Computed values

Bi2Te2S in R-3m, No. 166 by HSE06+D3 => volume 29.5 Å3/atom [observed: volume = 32.29 Å³/atom (diffraction)]
Fe5Co2Pd5 in P4/mmm by DFT-r2SCAN => volume 13.2 Å3/atom
Co2TeO6 in P-31m, No. 162 by r2SCAN+U+rVV10 => volume 10.8 Å3/atom
AlRhF6 in Imma, No. 74 by DFT-r2SCAN => volume 15.5 Å3/atom
MnReSbO7 in P-3, No. 147 by r2SCAN+U+rVV10 => volume 14.0 Å3/atom
Y7Mg13 in P4/nmm, No. 129 by DFT-r2SCAN => volume 25.7 Å3/atom
Hf3HSe2 in Imm2 by optB86b-vdW => volume 17.4 Å3/atom
TiGe2O6 in C2, No. 5 by DFT-r2SCAN => volume 15.0 Å3/atom
K2PtO4 in I4/mmm by DFT-r2SCAN => volume 19.2 Å3/atom
LiCuTa2S4 in P21/m by DFT-r2SCAN => volume 16.0 Å3/atom
GdZr6WO16 in I-4m2, No. 119 by DFT-r2SCAN => volume 11.3 Å3/atom
P2O3 in P21 by r2SCAN+rVV10 => volume 14.6 Å3/atom [observed: P2O3 (P21/m): volume = 16.60 Å³/atom (diffraction)]
Al15BiSb8As8 in C2, No. 5 by HSEsol => volume 26.0 Å3/atom
Ti2Mn3Co in P6_3/mmc, No. 194 by DFT-r2SCAN => volume 14.2 Å3/atom
NdP2 in P2_1/c, No. 14 by DFT-r2SCAN => volume 21.7 Å3/atom
Tl2Zn3Se4 in P-4m2 by r2SCAN+rVV10 => volume 24.8 Å3/atom